Calculated properties

Task: estimate the LDA result for CHfPTi [P4/mmm].
Answer: electronic density of states near the Fermi level (within about 0.2 eV) 0.372 states/eV per atom and Fermi-surface average of vF 5.833 10⁵ m/s

Task: estimate the PBE+D3 result for rutile GeO2 [P42/mnm].
Answer: calculated energy gap 1.42 eV
When it is measured, the band gap is 4.68 eV (rutile, 10 K, optical absorption).

Task: estimate the PBEsol result for D022 Al3Ti [I4/mmm] (under uniaxial strain of +1.6% in the [001] direction, other dimensions fixed).
Answer: wavenumber of the lowest-lying optical phonon at the Brillouin zone centre (negative if imaginary) 194.3 1/cm, 300 K lattice-scattering resistivity in the basal plane 9.536 micro-ohm cm, ρph(300 K) along c 10.74 micro-ohm cm, electron-phonon interaction constant lambda 0.160 and electron mean free path λ (300 K) 15.66 nm
Experiment gives Al3Ti (I4/mmm) a resistivity of 20 μΩ cm (film, approximate value).

Q: What does PBEsol give for L12-ordered Au3Cu (remark: without LO-TO splitting)?
A: The highest-frequency Γ mode without LO–TO splitting is 169 1/cm.

Q: What does r2SCAN give for Ruddlesden-Popper O4Sr2Ti [I4/mmm] ((001) plane strained biaxially by -3%, remaining dimensions unchanged)?
A: The hole effective mass mh* harmonically averaged over directions is 1.407 m0, the E(ε) − E(0) is 29.49 meV per atom and the mean in-plane stress (negative in compression) is -12.13 GPa.

Task: estimate the PET-OMat-S (machine-learned potential) result for Al5Ta3 [P4/mmm].
Answer: GH 65.96 GPa, Young's modulus (Voigt–Reuss–Hill average) 171.1 GPa, C11 188.7 GPa, C12 143.4 GPa, C13 98.62 GPa and C33 206.7 GPa

Task: estimate the PBEsol result for zinc-blende SeZn ((111) in-plane biaxial strain of -2%).
Answer: calculated energy gap 1.25 eV
Experiment gives SeZn (F-43m) a band gap of 2.7 eV (p-type).

Q: What does PBE give for N4Sc3Zr [Pm-3m]?
A: The bulk modulus B is 216 GPa.